Calculated properties

[DFT-r2SCAN] gold (Au), under biaxial strain of +2% in the (001) plane: average volume per atom = 18 Å³ per atom; vs lab value: unstrained Au (Fm-3m): volume = 16.96 Å³/atom (diffraction)
[DFT-PBE] carbon (C) (Fd-3m, #227), under biaxial strain of +0.8% in the (001) plane: average volume per atom = 6 Å³ per atom; vs lab value: unstrained C (Fd-3m): volume = 5.67 Å³/atom (diffraction)
[MACE-MPA-0+D3(BJ) (machine-learned potential)] B3 N2 P1 (I-4m2, #119), under biaxial strain of -1% in the (100) plane: average volume per atom = 7 Å³ per atom
[MACE-MPA-0 (machine-learned potential)] Si4 Ta1 W1 (P4/mmm, #123): average volume per atom = 14 Å³ per atom
[DFT-r2SCAN] SnSi3 (Fmm2), +1% biaxial strain in the (001) plane: average volume per atom = 25 Å³ per atom
[DFT (LDA)] palladium sulfide (PdS) (P6_3/mmc, #194): average volume per atom = 15 Å³ per atom; vs lab value: PdS (P42/m): volume = 17.07 Å³/atom (diffraction)
[DFT-PBE] Ta (Im-3m): average volume per atom = 18 Å³ per atom; vs lab value: volume = 18.01 Å³/atom (diffraction)
[DFT-PBE] w-BN (P63mc), -2.4% biaxial strain in the (10-10) plane: average volume per atom = 6 Å³ per atom; vs lab value: unstrained BN (F-43m): volume = 5.91 Å³/atom (diffraction)
[DFT-PBE] D022 niobium trialuminide: average volume per atom = 16 Å³ per atom
[DFT-PBEsol] rock-salt AgBr (Fm-3m), at 8 GPa: average volume per atom = 20 Å³ per atom; vs lab value: AgBr (Fm-3m) at ambient pressure: volume = 24.04 Å³/atom (diffraction)
[PET-OMAD-S (machine-learned potential)] Ca3Ag (Pm-3m): average volume per atom = 31 Å³ per atom
[DFT-r2SCAN] L12 Pt3Lu: average volume per atom = 17 Å³ per atom; vs lab value: volume = 16.33 Å³/atom (diffraction)
[DFT-PBE] InAuPdSn (P3m1): average volume per atom = 22 Å³ per atom
[WC] strontium (Sr) (Fm-3m, #225): average volume per atom = 47 Å³ per atom; vs lab value: volume = 56.32 Å³/atom (diffraction)
[SevenNet-0 (machine-learned potential)] GaAlN2 (P3m1), +1% biaxial strain in the (11-20) plane: average volume per atom = 11 Å³ per atom
[PBE+D3(BJ)] B32 lithium aluminide, uniaxially strained by -2% along [110]: average volume per atom = 15 Å³ per atom
[DFT (LDA)] B3 beryllium selenide, uniaxially strained by +0.75% along [111]: average volume per atom = 17 Å³ per atom
[DFT (LDA)] MoB (P-6m2): average volume per atom = 11 Å³ per atom; vs lab value: MoB (I41/amd): volume = 10.23 Å³/atom (diffraction)
[MS2] Si1 Sn1 (P-6m2, #187), under biaxial strain of +2.25% in the (0001) plane: average volume per atom = 28 Å³ per atom
[DFT-PBEsol] Mg3 O4 Zn1 (I4/mmm, #139), under biaxial strain of +2.4% in the (001) plane: average volume per atom = 10 Å³ per atom
[DFT-PBEsol] B3 In1 P4 (P-43m, #215): average volume per atom = 15 Å³ per atom
[DFT-PBE] cubic lithium iodide: average volume per atom = 27 Å³ per atom; vs lab value: volume = 27.00 Å³/atom (diffraction)
[DFT-PBEsol] zinc-blende GaAs (F-43m), +3% uniaxial strain along [001]: average volume per atom = 23 Å³ per atom; vs lab value: unstrained GaAs (F-43m): volume = 22.59 Å³/atom (diffraction)
[AM05] Ti (Im-3m): average volume per atom = 17 Å³ per atom; vs lab value: volume = 17.68 Å³/atom (298 K, diffraction)